Compound, Space group, System, Functional, Remark, Calculated band gap E_g [eV], experiment
hexagonal TmBS3, #176, -, r²SCAN, 4f levels left out, 2.40, -
tetragonal TlBa2Br5, #140, -, HSE, -, 4.46, -
cubic ZrOTe, #198, -, r2SCAN+rVV10, -, 1.46, -
tetragonal TlAgF2, #123, -, HSE, -, 2.61, -
BaSrMo2O8, C2/c, -, HSE, -, 6.11, "BaSrMo2O8 (alloy, I41/a): band gap = 4.71 eV (nanostructure, UV-visible absorption)"
Cs2TeOF4, Cmcm, -, r²SCAN, -, 5.70, -
defect chalcopyrite HgAl2Te4, -, start: r²SCAN, GW (G0W0@r2SCAN), -, 2.30, -
monoclinic LiAgO2, #12, -, HSE, -, 1.99, -
orthorhombic cesium thioantimonate(V), #36, -, HSE, -, 3.50, -
monoclinic potassium tetrafluoropalladate(II), #12, -, HSE, -, 4.36, -
monoclinic yttrium metaborate, #4, -, r²SCAN, -, 5.77, -
tetragonal RbZn4As3, #123, -, r²SCAN, -, 0.29, "band gap = 0.58 eV (polycrystal, Arrhenius fit of intrinsic resistivity above 595 K)"
monoclinic PrCuS2, #14, -, HSE, 4f levels left out, 2.03, -
cubic Mg3Zn3N4, #205, -, HSE, -, 1.97, -
tetragonal YCuOSe, #129, -, HSE, -, 2.43, "optical gap = 2.58 eV (tetragonal, powder, direct, diffuse reflection)"
FrInSe2, C2/c, -, r2SCANh, -, 2.92, -